When Sr₃B₂V₃O₁₂ [P6̄2m, hexagonal] is calculated with PBE+U, the lattice constant a is 8.749 Å and the lattice constant c is 3.713 Å.
When ordered Na₀.₅Li₀.₅FeP [P4mm, tetragonal] (+1% biaxial strain in the (001) plane) is calculated with DFT-PBEsol, the lattice constant a is 3.739 Å, the lattice constant c is 6.378 Å, the density is 3.791 g/cm³, the mean distance to the nearest neighbour is 2.389 Å, the shortest distance from Na to its first shell of neighbours is 2.863 Å and the longest distance from Na to its first shell of neighbours is 3.739 Å.
When BaCo2B2O6 [I4/mcm] is calculated with PBE+U, the lattice constant a is 9.302 Å and the lattice constant c is 7.327 Å.
When ordered MoS₁.₅Se₀.₅ [Imm2, orthorhombic] (+1.5% biaxial strain in the (001) plane) is calculated with PBE+D3(BJ), the lattice constant a is 3.227 Å, the lattice constant b is 24.90 Å, the lattice constant c is 5.480 Å, the density is 5.535 g/cm³, the mean distance to the nearest neighbour is 2.418 Å and the shortest distance from S to its first shell of neighbours is 2.387 Å.
We ran DFT-PBEsol on ordered Li₂Zr₀.₅Ti₀.₅SiO₅ [P4mm, tetragonal] (-1.2% biaxial strain in the (001) plane) and found that its lattice constant a is 6.511 Å, its lattice constant c is 4.425 Å, its density is 3.390 g/cm³, its mean distance to the nearest neighbour is 1.768 Å, its shortest distance from Ti to its first shell of neighbours is 1.703 Å and its longest distance from Ti to its first shell of neighbours is 1.703 Å.
When HfWTi₂Si₄ [Pm, monoclinic] (+2% biaxial strain in the (010) plane) is calculated with DFT-r2SCAN, the lattice constant a is 5.107 Å, the lattice constant b is 3.623 Å, the lattice constant c is 6.634 Å, the density is 7.716 g/cm³, the mean distance to the nearest neighbour is 2.495 Å and the shortest distance from W to its first shell of neighbours is 2.580 Å.
We ran r²SCAN+D3(BJ) on AlB₃N₃P [Pmm2, orthorhombic] and found that its lattice constant a is 2.790 Å, its lattice constant b is 6.509 Å, its lattice constant c is 5.006 Å, its density is 2.418 g/cm³ and its mean distance to the nearest neighbour is 1.542 Å.
We ran DFT-PBEsol on Ni₂InSb [Pmn2₁, orthorhombic] (-1% uniaxial strain along [010]) and found that its lattice constant a is 3.852 Å, its lattice constant b is 6.037 Å, its lattice constant c is 5.514 Å, its density is 9.168 g/cm³, its mean distance to the nearest neighbour is 2.554 Å and its shortest distance from Sb to its first shell of neighbours is 2.501 Å.
When BaAlBO₃F₂ [P6̄2c, hexagonal] (-1.5% uniaxial strain along [0001]) is calculated with DFT-r2SCAN, the lattice constant a is 4.901 Å, the lattice constant c is 9.206 Å, the density is 4.529 g/cm³, the mean distance to the nearest neighbour is 1.728 Å, the shortest distance from O to its first shell of neighbours is 1.375 Å and the longest distance from O to its first shell of neighbours is 1.375 Å. Measurements on unstrained BaAlBO3F2 (P-62c) find a = 4.888, c = 9.403 Å (single crystal, 296 K, single-crystal X-ray diffraction).
We ran DFT-r2SCAN on ordered CdGe₀.₅Si₀.₅O₃ [R3, rhombohedral] (+2.4% uniaxial strain along [0001]) and found that its lattice constant a is 4.976 Å, its lattice constant c is 15.37 Å, its density is 6.372 g/cm³, its mean distance to the nearest neighbour is 1.894 Å, its shortest distance from Cd to its first shell of neighbours is 2.192 Å and its longest distance from Cd to its first shell of neighbours is 2.198 Å.
We ran DFT-PBEsol on PtAu [P6̄m2, hexagonal] (+0.75% biaxial strain in the (0001) plane) and found that its lattice constant a is 2.804 Å, its lattice constant c is 4.731 Å, its density is 20.21 g/cm³, its mean distance to the nearest neighbour is 2.804 Å, its shortest distance from Au to its first shell of neighbours is 2.804 Å and its longest distance from Au to its first shell of neighbours is 2.866 Å.
We ran PBE+U on CsCr3F10 [Fm-3m] and found that its lattice constant a is 11.01 Å.
We ran DFT-PBEsol on In3BP4 [P-43m] (at 0.5 GPa) and found that its lattice constant a is 5.522 Å, its density is 4.725 g/cm³, its mean distance to the nearest neighbour is 2.225 Å, its shortest distance from P to its first shell of neighbours is 2.042 Å, its longest distance from P to its first shell of neighbours is 2.042 Å and its change in volume is -0.591 %.
We ran DFT-PBEsol on ordered Mg₀.₂₅Cd₀.₂₅Zn₀.₅O [Cm, monoclinic] (+1.5% uniaxial strain along [010]) and found that its lattice constant a is 12.07 Å, its lattice constant b is 3.376 Å, its lattice constant c is 5.747 Å, its density is 5.325 g/cm³, its mean distance to the nearest neighbour is 1.996 Å and its shortest distance from Zn to its first shell of neighbours is 1.955 Å.
When NbWMo₂Se₈ [P3m1, trigonal] (-3% biaxial strain in the (0001) plane) is calculated with PBE+D3(BJ), the lattice constant a is 3.214 Å, the lattice constant c is 25.68 Å, the density is 7.954 g/cm³, the mean distance to the nearest neighbour is 2.529 Å, the shortest distance from W to its first shell of neighbours is 2.525 Å and the longest distance from W to its first shell of neighbours is 2.525 Å.
When Cd5S4Se [Cm] (+3% biaxial strain in the (010) plane) is calculated with DFT-r2SCAN, the lattice constant a is 14.34 Å, the lattice constant b is 4.077 Å, the lattice constant c is 10.59 Å, the density is 4.747 g/cm³, the mean distance to the nearest neighbour is 2.583 Å and the shortest distance from Se to its first shell of neighbours is 2.660 Å.
When Hf₂ZrSiO₈ [I4̄m2, tetragonal] (-0.75% biaxial strain in the (001) plane) is calculated with DFT-PBEsol, the lattice constant a is 6.673 Å, the lattice constant c is 6.415 Å, the density is 7.026 g/cm³, the mean distance to the nearest neighbour is 1.838 Å, the shortest distance from O to its first shell of neighbours is 1.655 Å and the strain normal to the (001) plane is 0.509 %.
We ran DFT-PBE on Ti8C5 [R-3m] (-2.4% biaxial strain in the (0001) plane) and found that its lattice constant a is 5.987 Å, its lattice constant c is 15.07 Å, its density is 4.718 g/cm³, its mean distance to the nearest neighbour is 2.096 Å, its shortest distance from C to its first shell of neighbours is 2.088 Å and its longest distance from C to its first shell of neighbours is 2.142 Å. Experiment gives unstrained Ti8C5 (trigonal ordered, R-3m) a = 6.115, c = 14.9 Å.
We ran DFT-PBE on TaVS5 [I4mm] and found that its lattice constant a is 6.320 Å, its lattice constant c is 11.17 Å, its density is 2.919 g/cm³, its mean distance to the nearest neighbour is 2.236 Å, its shortest distance from Ta to its first shell of neighbours is 2.263 Å and its longest distance from Ta to its first shell of neighbours is 2.358 Å.
When HfNbCN [P4/mmm] (+1.5% biaxial strain in the (001) plane) is calculated with DFT-PBEsol, the lattice constant a is 3.199 Å, the lattice constant c is 4.483 Å, the density is 10.77 g/cm³, the mean distance to the nearest neighbour is 2.242 Å, the shortest distance from N to its first shell of neighbours is 2.242 Å and the longest distance from N to its first shell of neighbours is 2.262 Å.
We ran DFT-PBEsol on Pb₂SnTiO₆ [P4mm, tetragonal] and found that its lattice constant a is 5.619 Å, its lattice constant c is 4.171 Å, its density is 8.534 g/cm³, its mean distance to the nearest neighbour is 2.049 Å, its shortest distance from O to its first shell of neighbours is 1.761 Å and its longest distance from O to its first shell of neighbours is 2.154 Å.
We ran DFT-PBEsol on PbTi₂SiO₈ [P3m1, trigonal] (at 2 GPa) and found that its lattice constant a is 5.840 Å, its lattice constant c is 9.631 Å, its density is 2.679 g/cm³, its mean distance to the nearest neighbour is 1.729 Å, its shortest distance from Si to its first shell of neighbours is 1.605 Å and its longest distance from Si to its first shell of neighbours is 1.622 Å.
When 24R-SiC (-2.4% biaxial strain in the (0001) plane) is calculated with DFT-PBE, the lattice constant a is 3.021 Å, the lattice constant c is 61.02 Å, the density is 3.313 g/cm³, the mean distance to the nearest neighbour is 1.861 Å, the shortest distance from Si to its first shell of neighbours is 1.861 Å and the longest distance from Si to its first shell of neighbours is 1.896 Å. Experimentally, unstrained SiC (21R, R3m) has a = 3.08, c = 52.89 Å. Experimentally, unstrained SiC (carborundum) has a density of 3.17 g/cm³.
When a 2D sheet of Hg₆Si₂O₇ (+1.2% uniaxial strain along a shortest lattice vector) is calculated with DFT-PBE, the lattice constant a is 5.814 Å, the lattice constant b is 9.719 Å, the mean distance to the nearest neighbour is 1.836 Å, the height between the outermost atoms is 4.404 Å, the shortest distance from Hg to its first shell of neighbours is 2.110 Å and the longest distance from Hg to its first shell of neighbours is 2.134 Å.
When CoPtNiAl3 [Amm2] is calculated with DFT-r2SCAN, the lattice constant a is 3.062 Å, the lattice constant b is 4.076 Å, the lattice constant c is 12.19 Å, the density is 8.594 g/cm³ and the mean distance to the nearest neighbour is 2.502 Å.
When ordered Mg₀.₄Zn₀.₆O [Imm2, orthorhombic] (-4.5% uniaxial strain along [100]) is calculated with DFT-PBEsol, the lattice constant a is 3.098 Å, the lattice constant b is 16.07 Å, the lattice constant c is 4.688 Å, the density is 4.622 g/cm³, the mean distance to the nearest neighbour is 1.960 Å and the shortest distance from O to its first shell of neighbours is 1.950 Å.
When HfSn₃S₈ [P2/m, monoclinic] is calculated with PBE+D3(BJ), the lattice constant a is 6.353 Å, the lattice constant b is 3.644 Å, the lattice constant c is 11.61 Å, the density is 4.888 g/cm³, the mean distance to the nearest neighbour is 2.564 Å and the β of the conventional cell is 90.82 °.
When rock-salt SnSb is calculated with DFT-PBEsol, the lattice constant a is 6.093 Å, the density is 7.062 g/cm³ and the mean distance to the nearest neighbour is 3.046 Å. In the lab, SnSb (Fm-3m) shows a = 6.13 Å (NaCl type) and a density of 6.94 g/cm³ (B1).
When CdZn₂Te₃ [C222₁, orthorhombic] (+1.5% biaxial strain in the (100) plane) is calculated with DFT-r2SCAN, the lattice constant a is 6.168 Å, the lattice constant b is 19.00 Å, the lattice constant c is 6.348 Å, the density is 5.589 g/cm³, the mean distance to the nearest neighbour is 2.693 Å and the shortest distance from Zn to its first shell of neighbours is 2.662 Å.
We ran DFT-r2SCAN on Pb₃ZrTi₂O₉ [Cmmm, orthorhombic] (at 8 GPa) and found that its lattice constant a is 5.595 Å, its lattice constant b is 16.76 Å, its lattice constant c is 3.980 Å, its density is 8.476 g/cm³, its mean distance to the nearest neighbour is 2.073 Å and its shortest distance from O to its first shell of neighbours is 1.889 Å.
We ran DFT-r2SCAN on a 2D sheet of SnPtS₄ (+1% uniaxial strain along a shortest lattice vector) and found that its lattice constant a is 3.643 Å, its lattice constant b is 6.216 Å, its mean distance to the nearest neighbour is 2.427 Å, its height between the outermost atoms is 2.790 Å, its shortest distance from Pt to its first shell of neighbours is 2.398 Å and its longest distance from Pt to its first shell of neighbours is 2.408 Å.
When ordered In₀.₄Ga₀.₂Al₀.₄As [R3m, rhombohedral] is calculated with DFT-PBEsol, the lattice constant a is 4.125 Å, the lattice constant c is 50.63 Å, the density is 4.861 g/cm³ and the mean distance to the nearest neighbour is 2.486 Å.